Computed values

* PdS [#131]: revTPSS volume 18.7 Å³ per atom [measured: PdS (P42/m): volume 17.08 Å³/atom (diffraction)]
* TiSnS4 [#10]: PBE+D3(BJ) lattice constant a 5.577 Å, lattice constant b 3.522 Å, lattice constant c 6.242 Å, density 3.994 g/cm³, mean distance to the nearest neighbour 2.466 Å, β of the conventional cell 91.19 °
* PbZnSe2 [#160], atomically thin sheet, 1L: PBE+D3(BJ) ionization potential 5.97 eV
* Cs2O(11-20) slab [#166], 10.6 Å thick layer: GGA-PBE surface energy 0.16 J/m²
* Y3Se2S [#71]: GGA-PBE (remark: doubtful: it includes the strain energy of another functional's geometry) energy of mixing from YS and YSe in the Fm-3m structure -2.832 meV/atom
* CaCuO2 [P4/mmm], neutral Cu vacancy, 32-atom cell, from the pure elements: r²SCAN (remark: doubtful) formation energy 1.47 eV
* GaAlAsSb [R3m], (11-20) surface, 10.5 Å film: GGA-PBEsol electron affinity 4.36 eV
* PrSbTe [#129]: WC density of states within about 0.2 eV of the Fermi level 4.483 states/eV per atom, spin polarisation near the Fermi level 95.92 %, largest spin moment on one atom 2.013 μB
* WMoS2Te2 [P3m1], neutral Mo-on-W antisite, 24-atom cell, from the pure elements: optB88-vdW (remark: doubtful: it includes the strain energy of another functional's geometry) formation energy -0.46 eV
* CrAl3O6 [#146]: GGA-PBE theoretical widest gap near the Fermi level 2.392 eV, theoretical gap between filled and empty levels 2.392 eV
* CdHgSSe [P3m1]: Stillinger-Weber (force field) lowest optical phonon at the zone centre (negative if imaginary) 64.78 cm⁻¹
* AuGaSeTe [#160]: PET-OMAD-S (machine-learned potential) volume 27.2 Å³ per atom